{"formula": "Ba2HfS2Se2", "sg": "I4/mmm", "xc": "HSE06", "calculated band gap [eV]": 1.44}
{"formula": "Na2HgBr2I2", "sg": "P1, #1", "xc": "r²SCAN", "remark": "without LO-TO splitting", "highest zone-center phonon frequency [cm-1]": 183}
{"formula": "SnPb5Te6", "sg": "P-31m", "xc": "r²SCAN", "lattice constant a [Å]": 7.853, "lattice constant c [Å]": 7.880, "density [g/cm³]": 7.578, "mean distance to the nearest neighbour [Å]": 3.257}
{"formula": "Li2BF5", "sg": "I4_1/amd, #141", "xc": "MGGAC", "calculated band gap [eV]": 9.08}
{"formula": "ordered Mg0.5Zn0.5O", "sg": "P-4m2, #115", "case": "at 10 GPa", "xc": "DD-r²SCANH", "calculated band gap [eV]": 5.18, "measured": "Mg0.5Zn0.5O (alloy, P63mc): band gap = 4.5 eV (film)"}
{"formula": "ErSc3In2N6", "sg": "P3m1, #156", "xc": "GGA-PBEsol", "density [g/cm³]": 7.095, "mean distance to the nearest neighbour [Å]": 2.280, "lattice constant a [Å]": 3.247, "lattice constant c [Å]": 15.79, "mean distance from the Er site to its 6 nearest neighbours [Å]": 2.329}
{"formula": "TaWTiC3", "sg": "R3, #146", "xc": "HSE06", "formation energy [eV/atom]": -0.15}
{"formula": "KRhTe2", "sg": "R-3m, #166", "xc": "TM", "mean electron effective mass [m_e]": 0.23}
{"formula": "PbHgS2", "sg": "P-3m1, #164", "xc": "HSE06", "calculated smallest direct gap [eV]": 1.306}
{"formula": "Ca2ZnWO6", "sg": "I4/m, #87", "xc": "LDA", "remark": "doubtful", "mean electron effective mass [m_e]": 2.23}
{"formula": "NbIrCuAl", "sg": "F-43m", "case": "on the lattice of NbCoCuAl", "xc": "r²SCAN-L", "calculated band gap [eV]": 0.00}
{"formula": "NaFe2IO6", "sg": "R3, #146", "xc": "HISS", "elastic constant C13 [GPa]": 24.79, "elastic constant C33 [GPa]": 104.3, "elastic constant C44 [GPa]": 15.15, "largest spin moment on one atom [μB]": 4.138, "Poisson's ratio (Hill average)": 0.341, "longitudinal speed of sound in a polycrystal [km/s]": 4.807}